Calculated properties

Within DFT-PBEsol, GaAlIn2O6 [R3, #146] is found to have a formation energy of -1.98 eV/atom.
Within TPSS, Cu3InY4 [Im-3m, #229] (remark: doubtful: it includes the strain energy of another functional's geometry) is found to have a formation energy of -0.23 eV/atom.
Ni5Co4Fe3 [Pm, #6] was studied in DFT-PBEsol, where its formation energy equals -0.04 eV/atom.
Within DFT-PBEsol, Ta2N [P-31m] is found to have a formation energy of -1.07 eV/atom. As measured, Ta2N (P-31m) has a formation enthalpy of -270.7 kJ/mol (298.15 K, combustion bomb calorimetry).
Within DFT (LDA), TaWO3 [Cm] is found to have a formation energy of -2.42 eV/atom.
Within DFT-PBE, ordered Ga0.5Al0.5As [Cm, #8] (remark: doubtful: it includes the strain energy of another functional's geometry) is found to have a formation energy of -0.41 eV/atom.
In4Ga4As7P [Pm] was studied in DFT-r2SCAN, where its formation energy equals -0.40 eV/atom.
Within revPBE, Ta5Sb2As2 [C2/m] (remark: doubtful: it includes the strain energy of another functional's geometry) is found to have a formation energy of -0.25 eV/atom.
Within DFT (LDA), ordered Zr0.5Ti0.5Si [Pmn2_1, #31] (remark: doubtful: it includes the strain energy of another functional's geometry) is found to have a formation energy of -0.91 eV/atom.
Ga2InScO6 [R3, #146] was studied in DFT (LDA) (remark: doubtful: it includes the strain energy of another functional's geometry), where its formation energy equals -2.51 eV/atom.
ordered Na2S0.5Se0.5 [P4/mmm, #123] was studied in DFT-PBEsol, where its formation energy equals -1.05 eV/atom.
Within DFT-PBE, Al2CuNiPt [P3m1, #156] (remark: doubtful: it includes the strain energy of another functional's geometry) is found to have a formation energy of -0.52 eV/atom.
Within rev-vdW-DF2, ScGe2SbS5 [P3m1, #156] is found to have a formation energy of -0.81 eV/atom.
Within SevenNet-l3i5 (machine-learned potential), Al2GaInZn2O8 [C2/m, #12] is found to have a formation energy of -2.10 eV/atom.
A two-dimensional (2D) nanosheet of As2Se2S was studied in MACE-MPA-0 (machine-learned potential), where its formation energy equals -0.13 eV/atom.
A sheet of BiSbSeTe2 was studied in DFT-r2SCAN, where its formation energy equals -0.21 eV/atom.